Computed values

At the HSE06 hybrid DFT level, Ni4GeO6 (space group Pmma) shows a largest atomic moment of 1.71 μB, a magnetisation of 0.00 T and a lead of parallel spins over the best other order of -73 meV per magnetic atom. According to r2SCAN meta-GGA, CoHNi2 (space group P-3m1) has a largest atomic moment of 2.04 μB, a magnetisation of 0.97 T, a size of the spin polarisation at Fermi level of 70 % and a lead of parallel spins over the best other order of 15 meV per magnetic atom. According to r2SCAN meta-GGA, La3Ni4Th (space group P3m1) has a largest atomic moment of 0.13 μB, a magnetisation of 0.01 T, a size of the spin polarisation at Fermi level of 16 % and a lead of parallel spins over the best other order of 7 meV per magnetic atom. According to r2SCAN meta-GGA, Co2FeNi2 (space group I4/mmm) has a largest atomic moment of 2.97 μB, a magnetisation of 1.72 T, a size of the spin polarisation at Fermi level of 51 % and a lead of parallel spins over the best other order of 87 meV per magnetic atom. At the r2SCAN meta-GGA level, EuOs2P2 (space group I4/mmm) shows a largest atomic moment of 6.77 μB, a magnetisation of 0.91 T, a size of the spin polarisation at Fermi level of 39 % and a lead of parallel spins over the best other order of 11 meV per magnetic atom. At the r2SCAN meta-GGA level, NaSr4YAlCm(BO3)6 (space group P1) (remark: the magnetic order is undecided) shows a largest atomic moment of 6.51 μB, a magnetisation of 0.21 T and a lead of parallel spins over the best other order of 0.0 meV per magnetic atom. At the r2SCAN+rVV10 level, Ta2Te3S (space group P-3m1) (remark: the magnetic order is undecided) shows a largest atomic moment of 0.41 μB, a magnetisation of 0.11 T, a size of the spin polarisation at Fermi level of 35 % and a lead of parallel spins over the best other order of 0.0 meV per magnetic atom. According to r2SCAN meta-GGA, CoMn3V4 (space group R-3m) has a largest atomic moment of 1.77 μB, a magnetisation of 0.25 T and a size of the spin polarisation at Fermi level of 60 %. At the r2SCAN+rVV10 level, FMoO27S4Te7 (space group P1) (remark: the magnetic order is undecided) shows a largest atomic moment of 1.59 μB, a magnetisation of 0.06 T and a lead of parallel spins over the best other order of 0.0 meV per magnetic atom. At the r2SCAN meta-GGA level, YCo4Si (space group P-6m2) shows a largest atomic moment of 1.84 μB, a magnetisation of 0.78 T, a size of the spin polarisation at Fermi level of 34 % and a lead of parallel spins over the best other order of 59.3 meV per magnetic atom. Experimentally, YCo4Si (hexagonal CaCu5-type, P6/mmm) has an ordered moment of 0.56 μB (for Co, 5 K, powder neutron diffraction) and a saturation moment per atom of 0.4483 μB (powder, 5 K, SQUID magnetisation). According to r2SCAN meta-GGA, AsZr (space group Cmcm) (remark: the magnetic order is undecided) has a largest atomic moment of 0.10 μB, a magnetisation of 0.05 T, a size of the spin polarisation at Fermi level of 13 % and a lead of parallel spins over the best other order of 1 meV per magnetic atom. According to r2SCAN meta-GGA, MgO4TiV (space group P4122) has a largest atomic moment of 1.89 μB, a magnetisation of 0.00 T and a lead of parallel spins over the best other order of -122 meV per magnetic atom. At the r2SCAN+U level, Sr3Fe2MoO9 (space group C2/m) shows a largest atomic moment of 3.90 μB, a magnetisation of 0.00 T and a lead of parallel spins over the best other order of -177 meV per magnetic atom. At the r2SCANh level, CaMn7O24ThY7 (space group P1) shows a largest atomic moment of 3.32 μB and a magnetisation of 0.70 T. According to r2SCAN+rVV10, AgBr6Cs2U (space group I4/m) (remark: the magnetic order is undecided) has a largest atomic moment of 2.76 μB, a magnetisation of 0.10 T and a lead of parallel spins over the best other order of 0.0 meV per magnetic atom. At the r2SCAN meta-GGA level, Gd3Mg2AlSi2O12 (space group I41/acd) (remark: the magnetic order is undecided) shows a largest atomic moment of 6.88 μB, a magnetisation of 0.00 T and a lead of parallel spins over the best other order of -1 meV per magnetic atom. According to r2SCAN+U, LiCrSiO4 (space group Pnma) (remark: the magnetic order is undecided) has a largest atomic moment of 2.45 μB, a magnetisation of 0.00 T and a lead of parallel spins over the best other order of 0.0 meV per magnetic atom. According to r2SCAN+rVV10, ordered RuAs0.5P0.5 (space group P21/m) has a largest atomic moment of 0.29 μB, a magnetisation of 0.00 T and a size of the spin polarisation at Fermi level of 0.00 %. According to r2SCAN+U, MnO7P2 (space group Cmcm) has a largest atomic moment of 2.53 μB, a magnetisation of 0.00 T and a lead of parallel spins over the best other order of -8 meV per magnetic atom. At the r2SCAN+rVV10 level, Nb3V (space group Fm-3m) shows a largest atomic moment of 1.53 μB, a magnetisation of 0.00 T, a size of the spin polarisation at Fermi level of 0.00 % and a lead of parallel spins over the best other order of -46 meV per magnetic atom. According to r2SCAN meta-GGA, Sr4In (space group P21/c) (remark: the magnetic order is undecided) has a largest atomic moment of 0.20 μB, a magnetisation of 0.04 T and a size of the spin polarisation at Fermi level of 32 %. According to r2SCAN+U, O5Ti3 (space group C2/m) has a largest atomic moment of 0.59 μB, a magnetisation of 0.00 T and a lead of parallel spins over the best other order of -65 meV per magnetic atom. At the r2SCAN meta-GGA level, GdO16TaZr6 (space group P1) (remark: the magnetic order is undecided) shows a largest atomic moment of 6.81 μB, a magnetisation of 0.29 T and a lead of parallel spins over the best other order of 0.0 meV per magnetic atom. According to r2SCAN meta-GGA, Ti3Ge (space group I-4) (remark: the magnetic order is undecided) has a largest atomic moment of 0.41 μB, a magnetisation of 0.00 T, a size of the spin polarisation at Fermi level of 0.00 % and a lead of parallel spins over the best other order of -3 meV per magnetic atom.